## tetragonal ordered CdGa₁.₅Al₁.₅ [#115]
WC results
calculated band gap Eg: 0.00 eV

## tetragonal strontium hafnate [#140]
WC results
calculated band gap Eg: 4.08 eV
experiment: SrHfO3 (cubic perovskite, Pm-3m): band gap 6.1 eV

## wurtzite SiGe [P63mc], -3.6% uniaxial strain along [0001], other dimensions held
HSE03 results
calculated band gap Eg: 0.55 eV
experiment: Si0.5Ge0.5 (alloy, amorphous): optical gap 1.45 eV (film, hydrogenated a-Si,Ge:H, about 50 at.% Ge, glow discharge, Tauc plot)

## rhombohedral AgPd₂Sb [#166], under 4.5 GPa
PBEsol results
calculated band gap Eg: 0.00 eV

## tetragonal aluminium niobate (AlNbO₄) [#115]
HSE06@PBE results
calculated band gap Eg: 4.33 eV

## tetragonal NaLaHf₂O₆ [#121]
LDA results
calculated band gap Eg: 3.93 eV

## Li₄OI₂, 2D form, in-plane εxx = εyy = +2.25%
HSE06 results
calculated band gap Eg: 5.32 eV

## HfMo5CN5 [P3m1], -1.5% biaxial strain in the (0001) plane
PBE results
calculated band gap Eg: 0.00 eV

## ideal β-cristobalite germania [#227]
GW (G₀W₀@LDA) results
calculated band gap Eg: 6.27 eV
experiment: GeO2 (rutile, P42/mnm): band gap 4.68 eV (10 K, optical absorption)

## hexagonal ordered YIn₀.₅Ga₀.₅O₃ [#187], under 6 GPa
PBE results
calculated band gap Eg: 2.40 eV

## trigonal ordered Hg₀.₅Zn₀.₅S₀.₅Se₀.₅ [#156], keeping the CdZnSSe lattice
LDA results
calculated band gap Eg: 0.00 eV

## trigonal ordered Cd₀.₅Zn₀.₅S [#156], +2% equibiaxial strain in (0001), other strain components zero
PBE+D3(BJ) results
calculated band gap Eg: 1.36 eV

## trigonal ordered ZnSe₀.₅Te₀.₅ [#156], +1.5% equibiaxial strain in (112̄0), other strain components zero
HSE06@PBE results
calculated band gap Eg: 1.07 eV
experiment: unstrained ZnSe0.5Te0.5 (alloy, F-43m): band gap 2.12 eV

## VMoSe2Te2, sheet, on the lattice of WMoSe2Te2
PBE results
calculated band gap Eg: 0.00 eV

## tetragonal Pb₂RuNbO₆ [#127]
PBE results
calculated band gap Eg: 0.00 eV

## trigonal Sn₃SSeTe [#156]
HSE06 results
remark: doubtful: the step to a band edge, which was taken from another method's bands, may not hold here
calculated band gap Eg: 0.00 eV